First-principles data

* hexagonal FeIn₂Al₂O₆N [P6₃mc, no. 186]: r2SCAN+U shear modulus μ 86 GPa, tensile modulus 225 GPa
* tetragonal AlNb₂O₆ [P4₂/mnm, no. 136]: r2SCAN shear modulus μ 124 GPa, tensile modulus 318 GPa
* tetragonal Sc₂FeCo [I4/mmm, no. 139]: r2SCAN shear modulus μ 44 GPa, tensile modulus 111 GPa
* monoclinic Sr₃C₄Te [C2/m, no. 12]: r2SCAN+rVV10 shear modulus μ 15 GPa, tensile modulus 40 GPa
* cubic TaMoMn₂ [Fm3̄m, no. 225]: r2SCAN shear modulus μ 111 GPa, tensile modulus 293 GPa
* triclinic Mn₂HfWO₆ [P1, no. 1]: r2SCAN+U shear modulus μ 52 GPa, tensile modulus 142 GPa
* cubic ZrTi₃N₄ [Pm3̄m, no. 221]: r2SCAN shear modulus μ 184 GPa, tensile modulus 453 GPa
* Mo2MnAlGe5 [C2]: PBEsol shear modulus μ 114 GPa, tensile modulus 281 GPa
* PNF2 [Cmc21]: r2SCAN+rVV10 shear modulus μ 8 GPa, tensile modulus 21 GPa
* tetragonal Fe₂AlB₂ [P4/mbm, no. 127]: r2SCAN shear modulus μ 173 GPa, tensile modulus 424 GPa [experimental value: Fe2AlB2 (Cmmm): shear modulus 107.7 GPa (298 K, mechanical resonance), Young's modulus 264.5 GPa (298 K, mechanical resonance)]
* rhombohedral NiCu₃ [R3̄m, no. 166]: r2SCAN shear modulus μ 67 GPa, tensile modulus 178 GPa
* triclinic CoPd₅Si₂ [P1̄, no. 2]: r2SCAN shear modulus μ 28 GPa, tensile modulus 81 GPa
* trigonal Zn₇Be₇Se₁₀S₄ [P3, no. 143]: r2SCAN shear modulus μ 43 GPa, tensile modulus 108 GPa
* tetragonal MnPd₄Te [I4/mmm, no. 139]: r2SCAN shear modulus μ 28 GPa, tensile modulus 71 GPa
* orthorhombic BaFe₄As₄ [Pmm2, no. 25]: r2SCAN shear modulus μ 33 GPa, tensile modulus 83 GPa
* rhombohedral Zr₂Mn₃Be₁₄ [R3̄m, no. 166]: r2SCAN shear modulus μ 86 GPa, tensile modulus 207 GPa
* rhombohedral TaCo₃B₂ [R3̄m, no. 166]: r2SCAN shear modulus μ 179 GPa, tensile modulus 449 GPa
* hexagonal HfTi₇ [P6̄m2, no. 187]: r2SCAN shear modulus μ 53 GPa, tensile modulus 138 GPa
* triclinic Ni₃V₂O₆ [P1̄, no. 2]: r2SCAN+U shear modulus μ 94 GPa, tensile modulus 239 GPa
* triclinic Fe₃Ta₂Mo₂O₁₂ [P1, no. 1]: r2SCAN+U shear modulus μ 55 GPa, tensile modulus 147 GPa
* hexagonal Ti₄IrN₃ [P6₃/mmc, no. 194]: r2SCAN shear modulus μ 114 GPa, tensile modulus 300 GPa
* Ag7Mg7Fe3AlO3F27 [P3]: r2SCAN+U shear modulus μ 37 GPa, tensile modulus 98 GPa
* orthorhombic Y₄Mg₄Co₇Ir [Cmm2, no. 35]: PBEsol shear modulus μ 40 GPa, tensile modulus 104 GPa
* tetragonal Li₂BeGeO₄ [I4̄, no. 82]: r2SCAN+rVV10 shear modulus μ 65 GPa, tensile modulus 163 GPa